DFT results

| crystal | space group | system | measured | functional | atomic volume [Å³ per atom] |
|---|---|---|---|---|---|
| nitronium hexafluoroantimonate | Cmmm | - | - | optB86b-vdW | 13.8 |
| Ag4Hg3Sn2Se9 | P1 | - | - | HSE06+D3 | 26.4 |
| Mg5Pd6Si | Cmmm | - | - | r2SCAN meta-GGA | 15.3 |
| AgSc5S8 | C2/m | - | - | r2SCAN meta-GGA | 20.7 |
| FeSiB | C2/m | - | - | r2SCAN meta-GGA | 10.0 |
| BaPdS2 | Cmcm | - | - | r2SCAN meta-GGA | 25.9 |
| Cs5Ga3Se7 | C2/m | - | volume = 35.97 Å³/atom (diffraction) | r2SCAN+rVV10 | 35.3 |
| rock-salt scandium monosulfide | Fm-3m | - | volume = 17.23 Å³/atom (diffraction) | DFT (PBEsol) | 17.0 |
| Ti47MoIn16 | Cm | - | - | r2SCAN meta-GGA | 18.3 |
| Eu2TiO4 | I4/mmm | - | - | r2SCAN meta-GGA | 13.3 |
| LaAu7Zn5 | Imm2 | - | - | r2SCAN meta-GGA | 17.5 |
| Rb2SiAs2 | Ibam | - | - | r2SCAN+rVV10 | 31.7 |
| Fe14InSi | P4/mmm | - | - | r2SCAN meta-GGA | 12.4 |
| Ge2Sb2S5 | P-3m1 | - | - | r2SCAN+D4 | 23.2 |
| VMnSb2 | P-3m1 | - | - | r2SCAN meta-GGA | 21.3 |
| CsHoTe2 | R-3m | NM calculation | - | r2SCAN+rVV10 | 38.3 |